Simulation summary

formula, space group, case, experimental value, theory, remark, result
IrRhAl, No. 47, -, -, DFT-r2SCAN, -, mean Fermi velocity 4.199 10⁵ m/s
Sn3SSe2, No. 71, -, -, DFT-PBE, -, lowest optical phonon at the zone centre (negative if imaginary) -78.35 cm⁻¹
Sn3Ge4Si3, No. 8, under biaxial strain of +2% in the (11-20) plane, -, DFT-PBEsol, -, "energy relative to the unstrained cell 7.418 meV/atom; mean in-plane stress, positive in tension 2.289 GPa"
NiTi2, No. 225, -, -, DFT-r2SCAN, -, density of states within about 0.2 eV of the Fermi level 1.550 states/eV per atom
VHI, No. 194, -, -, DFT-PBE, -, volume 23.8 Å³/atom
Cs2PtCl6, No. 225, -, -, DFT-PBE, -, static dielectric constant 6.0
MoRuSi, No. 216, -, -, PET-OMat-S (machine-learned potential), -, lowest optical phonon at the zone centre (negative if imaginary) 232.7 cm⁻¹
cubic perovskite AgTaO3, -, "(001)-plane biaxial strain: -3%, cell clamped out of plane", -, DFT-PBE, doubtful, hole mass (harmonic mean over directions) 0.859 m_e
Mo6SnAs, No. 200, -, -, DFT-PBE, -, density of states within about 0.2 eV of the Fermi level 0.600 states/eV per atom
orthorhombic perovskite BaTiO3, -, "(010)-plane biaxial strain: +2%, cell clamped out of plane", -, DFT-PBE, -, "energy relative to the unstrained cell 9.046 meV/atom; mean in-plane stress, positive in tension 4.939 GPa"
Ru4GeSi3, No. 146, under biaxial strain of +1.2% in the (11-20) plane, -, DFT-PBEsol, without LO-TO splitting, highest zone-center phonon 435 cm-1
Zr3TiO8, P4/mmm, -, -, DFT-r2SCAN, -, formation energy -3.50 eV/atom
half-Heusler TaFeSb, No. 216, "ε_[110] = -3%, uniaxial", -, GLLB-SC, -, hole mass (harmonic mean over directions) 1.016 m_e
wurtzite ZnSe, -, -, volume 22.39 Å³/atom (diffraction), PET-OMat-S (machine-learned potential), -, volume 23.6 Å³/atom
ZrTi3O8, No. 10, under biaxial strain of +3% in the (100) plane, -, rigid-ion Morse (force field), -, "energy relative to the unstrained cell 21.79 meV/atom; mean in-plane stress, positive in tension 10.22 GPa"
Pb2Hg2SSe3, No. 6, -, -, DFT-PBE, -, electron effective mass 0.14 m_e